Computed values

Task: estimate the HSE06@PBE result for SnGeO2 [Cmc21].
Answer: calculated energy gap 2.27 eV

Q: What does GGA-PBEsol give for Si7C4Ge3 [Imm2]?
A: The density of electronic states g(E) within roughly 0.4 eV on either side of the Fermi level is 0.155 states/eV per atom.

Task: estimate the GGA-PBE result for In2Ge2O5 [P-3m1] (remark: doubtful: the gap is so narrow that the bands may be inverted).
Answer: electron effective mass 0.17 m0

Q: What does PBE+D3 give for CaGaSnH [P3m1]?
A: The min. optical phonon freq. at Γ (imag. as negative) is 123.3 1/cm.

Task: estimate the TPSS result for HfNbN2 [P-6m2].
Answer: density of electronic states g(E) within roughly 0.2 eV on either side of the Fermi level 0.343 states/eV per atom and ⟨v_F⟩ 4.577 10⁵ m/s

Q: What does LDA give for Al2PAs [P3m1] (+3% uniaxial strain along [0001]) (remark: without LO-TO splitting)?
A: The ω_max(Γ) is 443 1/cm.

Q: What does HSE give for a 2D slab of TiSn2S3Se3 (remark: doubtful)?
A: The CBM depth below vacuum is 5.75 eV.

Task: estimate the MACE-MPA-0 (machine-learned potential) result for SnGeSi6 [P-42m].
Answer: bulk modulus B_0 78 GPa

Task: estimate the GGA-PBEsol result for Cs2AgTaS4 [Fddd].
Answer: atomic volume 31.2 Å³/atom
Experimentally, it has a volume of 32.40 Å³/atom (diffraction).

Task: estimate the RPBE result for LiCuCo2O4 [C2/m].
Answer: atomic volume 10.3 Å³/atom

Task: estimate the GGA-PBE result for PbGe [I-4m2] (on the lattice of PbSi).
Answer: ⟨v_F⟩ 11.84 10⁵ m/s

Task: estimate the r²SCAN result for ScN [P63mc] (on the lattice of InN).
Answer: bulk modulus B_0 106 GPa
When ScN (Fm-3m) is measured, the bulk modulus is 221 GPa (powder, synchrotron XRD in a diamond anvil cell to 53.9 GPa).

Task: estimate the PET-OMAD-S (machine-learned potential) result for HfZr3S8 [C2/m].
Answer: atomic volume 18.5 Å³/atom

Q: What does PBE+D3 give for InP (-0.5% biaxial strain in the (001) plane)?
A: The strain energy E_s is 0.331 meV/atom and the mean in-plane stress (negative in compression) is -0.418 GPa.

Q: What does HSEsol give for GaP?
A: The calculated energy gap is 2.17 eV.
When GaP (F-43m) is measured, the band gap is 2.24 eV (300 K).

Task: estimate the GGA-PBE result for Ti4Co5Pt [P4/mmm] (+2% biaxial strain in the (001) plane).
Answer: atomic volume 13.4 Å³/atom